| compound | symmetry | case | expt. | method | Debye temperature derived from elastic moduli [K] |
|---|---|---|---|---|---|
| hexagonal Ba3S2Se | P-6m2 | - | - | DFT-PBEsol | 225.6 |
| trigonal GeSi5 | P3m1 | - | - | DFT-r2SCAN | 582.8 |
| bcc Fe | Im-3m | started as bcc | Debye temperature = 453 K (calorimetric, heat capacity Debye fit) | PET-OMat-S (machine-learned potential) | 463.3 |
| Ag2AlGaS4 | I-4 | - | - | DFT (LDA) | 275.7 |
| monoclinic Ge11C3 | Cm | - | - | PET-OMAD-S (machine-learned potential) | 405.0 |
| cubic perovskite KBiO3 | Pm-3m | at 2 GPa | - | DFT-PBEsol | 451.0 |
| Zn2SeTe | P3m1 | - | - | DFT-PBE | 235.2 |
| L12 Pt3Pb | Pm-3m | - | - | DFT-PBE | 199.5 |
| rhombohedral ScGaAl2O6 | R3 | R3-ordered, unlike-pair fraction 50% | - | SevenNet-l3i5 (machine-learned potential) | 722.1 |
| tetragonal LiAgCl2 | P4/mmm | - | - | DFT-PBE | 208.7 |
| FeB-type ZrSi | - | - | - | DFT (LDA) | 539.8 |
| SrSi2 | P4132 | - | Debye temperature = 380 K (polycrystal, from elastic constants, quoted from Hashimoto et al.) | PET-OMat-S (machine-learned potential) | 344.4 |
| tetragonal ordered Sc0.6In0.4N | I4/mmm | - | - | DFT-r2SCAN | 675.8 |
| orthorhombic TiIrO4 | Cmmm | - | - | DFT-PBEsol | 538.4 |
| tetragonal InAl2As3 | I-4m2 | - | - | DFT (LDA) | 327.6 |
| monoclinic InBAlAs3 | Cm | - | - | PET-OMat-S (machine-learned potential) | 349.1 |
| monoclinic Cu3In2AlO6 | C2/m | - | - | DFT-PBEsol | 401.8 |
| zinc-blende CdTe | F-43m | - | Debye temperature = 161 K (calorimetric, low-temperature heat capacity) | MACE-MPA-0 (machine-learned potential) | 148.4 |
| Al3P2As | Imm2 | - | - | PET-OMat-S (machine-learned potential) | 472.3 |
| orthorhombic Hf3NbN4 | Cmmm | - | - | DFT-PBEsol | 541.8 |
| monoclinic ordered GaP0.5As0.25Sb0.25 | Cm | - | - | GFN1-xTB (tight binding) | 300.7 |
| trigonal MgCd3Zn2S6 | P3m1 | - | - | DFT-PBEsol | 263.4 |
| Cd4SSeTe2 | P3m1 | P3m1 order with 30% unlike pairs | - | SevenNet-l3i5 (machine-learned potential) | 161.0 |
| trigonal YScGaN3 | P3m1 | - | - | DFT-PBEsol | 544.5 |